PET-OMat-S (machine-learned potential) predicts that HfZr2N3 (P-3m1) has an atomic volume of 12.0 A^3/atom.
PBEsol gives TaVH (Cm, No. 8) (+1.5% biaxial strain in the (001) plane) a cell parameter a of 4.671 Å, a length of lattice vector b of 3.270 Å, a c-axis length of 4.375 Å, a mass density of 11.57 g cm⁻³, a mean nearest-neighbour distance of 1.836 Å and a shortest H–neighbor distance in the first coordination shell of 1.768 Å.
r2SCAN predicts that Ti$_2$CuAl$_3$ (Cm, No. 8) (-1.5% biaxial strain in the (010) plane) has a maximum first-shell bond length around titanium of 2.919 Å and an out-of-plane strain normal to (010) of 1.468 %.
SevenNet-l3i5 (machine-learned potential) predicts that Ba$_2$SrTi$_3$O$_9$ (Amm2, No. 38) (-1.5% biaxial strain in the (001) plane, other dimensions held) has a strain energy of 6.334 meV atom⁻¹ and a ⟨σ$_∥$⟩ (tension positive) of -5.329 GPa.
r2SCAN gives LaIrGe (I4$_1$md, No. 109) a DOS within ~0.2 eV of E$_F$ of 0.432 states/eV per atom.
PBEsol predicts that GaScO$_3$ (R$\bar{3}$, No. 148) (+1.5% uniaxial strain along [11-20], other dimensions held) has a mean nearest-neighbour distance of 1.978 Å, a shortest Ga–neighbor distance in the first coordination shell of 1.957 Å and a maximum first-shell bond length around gallium of 2.106 Å.
r2SCAN predicts that copper(II) selenide (CuSe) (P6$_3$/mmc, No. 194) has a DOS within ~0.2 eV of E$_F$ of 0.595 states/eV per atom and an average electron speed at the Fermi level of 5.667 10⁵ m/s.
PBE+D3(BJ) gives NbPtSe$_2$Te$_2$ (Pm, No. 6) an average distance from the Nb site to its 6 nearest neighbors of 2.706 Å.
revTPSS predicts that trirutile-type nickel tantalate (spins alternating (001) planes) has a total magnetic moment per atom of 0.00 μ_B/atom.
EAM (force field) predicts that Co3Pd4Ni3 (Cm) has an incompressibility of 159 GPa.
PBE0@PBE gives LaLuO$_2$S (P3m1, No. 156) (+1.5% biaxial strain in the (0001) plane, other dimensions held) a calculated E$_g$^dir of 5.019 eV.
PBE gives hexagonal-diamond Ge (P63/mmc) (+3% uniaxial strain along [11-20]) a lowest Γ-point phonon frequency excluding acoustic modes (imaginary reported as negative) of 52.23 cm^-1.
PBEsol predicts that ordered AlP$_{0.25}$As$_{0.75}$ (P$\bar{4}$m2, No. 115) has a shear sound speed (polycrystalline) of 3.475 km/s and a Θ$_D$ (elastic) of 409.2 K.
HSE06 gives a 2D sheet of GaSbSTe$_2$ a calculated E$_g$ of 0.80 eV.
PBEsol gives ErNbO4 (I-4m2) (+1% biaxial strain in the (001) plane) an atomic volume of 14.5 A^3/atom.
r2SCAN predicts that ordered Si$_{0.5}$Ge$_{0.5}$ (Cm, No. 8) has a calculated E$_g$^dir of 1.238 eV.
MACE-MPA-0 (machine-learned potential) gives Mn$_2$CoNi (P4/mmm, No. 123) an isotropic shear modulus μ (Hill approximation) of 82.81 GPa, a VRH Young's modulus of 212.1 GPa, an elastic modulus C$_{11}$ of 215.6 GPa, an elastic modulus C$_{12}$ of 143.0 GPa, an elastic modulus C$_{13}$ of 125.9 GPa and an elastic modulus C$_{33}$ of 231.2 GPa.
PET-OMat-S (machine-learned potential) predicts that Hg$_3$SeTe$_2$ (C222, No. 21) has a formation energy from the elements of -0.09 eV atom⁻¹.
PET-OMAD-S (machine-learned potential) gives ordered Hg$_{0.5}$Mg$_{0.5}$Se$_{0.25}$S$_{0.25}$Te$_{0.5}$ (Pmm2, No. 25) a formation energy from the elements of -0.59 eV atom⁻¹.
revPBE+D3(BJ) predicts that Al2AsSb (R3m) (+2.4% biaxial strain in the (10-10) plane, other dimensions held) has a strain energy of 13.73 meV atom⁻¹ and a ⟨σ$_∥$⟩ (tension positive) of 3.449 GPa.
r2SCAN predicts that CsCl-type ScAg has an incompressibility of 89 GPa.
LDA predicts that face-centered cubic cobalt has an atomic volume of 10.0 A^3/atom. In the lab, Co (Fm-3m) shows a volume of 11.17 Å³/atom (diffraction).
LDA predicts that Zr$_2$TiSnTe$_8$ (P2/m, No. 10) (+3% uniaxial strain along [100]) has a DOS within ~0.4 eV of E$_F$ of 0.445 states/eV per atom, a strain energy of 2.471 meV atom⁻¹ and a σ (uniaxial, tension positive) of 0.957 GPa.
GW (G0W0@PBEsol) predicts that antifluorite Rb2S (Fm-3m) has a calculated E$_g$^dir of 4.010 eV.
AM05 gives ordered Cd$_{0.6}$Hg$_{0.4}$S$_{0.6}$Se$_{0.4}$ (R3m, No. 160) (-1.5% biaxial strain in the (0001) plane) a calculated E$_g$ of 0.00 eV.
optB86b-vdW predicts that ordered Ta$_{0.4}$Nb$_{0.6}$C (P$\bar{6}$m2, No. 187) (on the lattice of Ta2Nb3N5) has a DOS within ~0.2 eV of E$_F$ of 0.735 states/eV per atom.
r2SCAN gives NaKHgTe$_2$ (P$\bar{4}$m2, No. 115) (remark: doubtful: it includes the strain energy of another functional's geometry) a formation energy from the elements of -0.58 eV atom⁻¹.
r2SCAN gives Ba2LaRuS6 (R-3) (at 1.5 GPa) (remark: doubtful) a DOS within ~0.2 eV of E$_F$ of 0.201 states/eV per atom and a degree of spin polarisation around E$_F$ of -93.95 %.
PBE predicts that ordered Ge$_{0.2}$Si$_{0.8}$ (Imma, No. 74) (on the lattice of SnSi4) has a m$_h$* (harmonic average over directions) of 0.148 m_0.
PBEsol gives Lu$_2$ZnS$_4$ (Fd$\bar{3}$m, No. 227) a formation energy from the elements of -1.71 eV atom⁻¹.
MACE-MPA-0 (machine-learned potential) gives MgZr$_2$P$_3$Cl (P4/mmm, No. 123) an atomic volume of 20.4 A^3/atom.
PBEsol predicts that KFeTe$_2$ (C2/c, No. 15) (-1.5% biaxial strain in the (010) plane) has a total magnetic moment per atom of 0.00 μ_B/atom.